Computed values

Crystal, Symmetry, System, Method, Remark, Result, experiment
zirconium disilicide (ZrSi2), "Fddd, orthorhombic", -, revPBE, -, mean density of states in a window of roughly ±0.2 eV centred on E_F 0.334 states/eV per atom, -
Li2PbWO6, "P4/m, tetragonal", -, PBEsol, doubtful: the gap is so narrow that the bands may be inverted, electron band mass 0.20 mₑ, -
Si3Ge5, Cm, -, PET-MAD-S 1.6 (machine-learned potential), -, formation enthalpy 0.02 eV per atom, -
Ge, Fm-3m, at 1.5 GPa, GFN1-xTB (tight binding), -, volume per atom 18.2 Å³/atom, "Ge (Fd-3m) at ambient pressure: volume = 22.64 Å³/atom (298 K, diffraction)"
AlN, Fm-3m, -, MS2, -, computed minimum direct energy gap 6.195 eV, "AlN (F-43m): smallest direct gap = 5.93 eV (film, spectroscopic ellipsometry)"
strontium aluminum niobate (Sr2AlNbO6), "P4/mmm, tetragonal", -, MACE-MPA-0 (machine-learned potential), -, volume per atom 12.5 Å³/atom, -
HfTa2Nb2C5, R-3m, -1.5% biaxial strain in the (0001) plane, PBE, -, "mean density of states in a window of roughly ±0.2 eV centred on E_F 0.288 states/eV per atom; strain energy per atom 10.18 meV atom⁻¹; average in-plane normal stress (+ tensile, − compressive) -9.302 GPa", -
zincblende Sn0.5Ge0.5, -, at 3 GPa, PBEsol, -, density of states at the Fermi level 0.018 states/eV per atom, -
B2NP, "P-6m2, hexagonal", -, LDA, -, polycrystalline shear modulus in the Voigt-Reuss-Hill approximation 49.73 GPa; Young's modulus (Voigt–Reuss–Hill average) 127.0 GPa; elastic stiffness c11 480.5 GPa; elastic stiffness c12 223.9 GPa; elastic stiffness c13 1.25 GPa; elastic stiffness c33 32.18 GPa, -
Zr2SnSiO8, "I-4m2, tetragonal", -1% (001) biaxial strain, rigid-ion Morse (force field), -, "strain energy per atom 3.587 meV atom⁻¹; average in-plane normal stress (+ tensile, − compressive) -4.790 GPa", -
ordered InTe0.5Se0.5, -, "atomically thin sheet, uniaxially strained in-plane by +2%, normal to a shortest lattice vector, remaining dimensions unchanged", SevenNet-l3i5 (machine-learned potential), without LO-TO splitting, highest phonon wavenumber at q = 0 (without LO–TO splitting) 192 cm⁻¹, -
LiO, P-62m, -, PBEsol, -, static relative permittivity 8.5, -
Mn2Fe3PdNi4, "P4mm, tetragonal", uniaxial strain ∥ [110]: +1.5%, PBE, -, volume per atom 12.3 Å³/atom, -
fluorite calcium fluoride, -, uniaxial strain ∥ [001]: -1%, PBE+D3(BJ), -, softest optical mode frequency at q = 0 (negative if unstable) 249.6 cm⁻¹, -
Ca2TiSiO6, Fm-3m, +2.4% uniaxial strain along [001], LDA, -, volume per atom 10.0 Å³/atom, unstrained Ca2TiSiO6 (Fm-3m): volume = 10.17 Å³/atom (diffraction)
Nb2Mo4IrPt, "Pm, monoclinic", uniaxial strain ∥ [010]: +0.8%, LDA, -, volume per atom 15.5 Å³/atom, -
GaAl3O6, Cm, +3.6% shear strain between [100] and [010], PBEsol, -, computed E_g 3.67 eV, "GaAl3O6 (alloy, R-3c): band gap = 7.88 eV (film, XPS energy-loss onset)"
RuIrSi4, "R-3m, rhombohedral", +1% (0001) biaxial strain, PBEsol, -, computed E_g 0.00 eV, -
InYAl2N4, "Pmm2, orthorhombic", -, PBE, without LO-TO splitting, highest phonon wavenumber at q = 0 (without LO–TO splitting) 710 cm⁻¹, -
NbWIr6, "P-6m2, hexagonal", -, PBEsol, -, volume per atom 14.4 Å³/atom, -
CoPd3Cu2Sn6, "P-3m1, trigonal", -, PBEsol, -, volume per atom 18.7 Å³/atom, -
RuCoNiAl, "F-43m, cubic", -, PBE, -, volume per atom 12.3 Å³/atom, -
Li12Au4SO11, "Amm2, orthorhombic", uniaxial strain ∥ [010]: +1.5%, PBE0@PBE, "doubtful: the step to a band edge, which was taken from another method's bands, may not hold here", computed E_g 3.47 eV, -
In4GaN3As2, R3m, at 5 GPa, PBE, -, mean density of states in a window of roughly ±0.2 eV centred on E_F 0.176 states/eV per atom, -
MgScGaO4, "R3m, rhombohedral", uniaxial strain ∥ [0001]: +4.5%, r2SCAN0, -, computed minimum direct energy gap 5.606 eV, -
ordered Si2.5Ge0.5N4, "Cc, monoclinic", -, LDA, -, formation enthalpy -1.32 eV per atom, -
Sc2Ni2N3Cl3, "P-6m2, hexagonal", -, SevenNet-l3i5 (machine-learned potential), without LO-TO splitting, highest phonon wavenumber at q = 0 (without LO–TO splitting) 500 cm⁻¹, -
ordered Ga0.5Al0.5N, "Cm, monoclinic", -, SevenNet-l3i5+D3(BJ) (machine-learned potential), -, volume per atom 10.9 Å³/atom, -
ordered In0.875Al0.125N, "Cm, monoclinic", -, GFN1-xTB (tight binding), -, bulk modulus B 79 GPa, -
LuIn3, "Pm-3m, cubic", -, PBE, doubtful, mean carrier speed at the Fermi energy 7.764 10⁵ m/s, -
SnSi5C6, "P3m1, trigonal", -, PBEsol, -, volume per atom 11.2 Å³/atom, -
CoRu2Ni, "P-6m2, hexagonal", -, PBE, -, formation enthalpy 0.14 eV per atom, -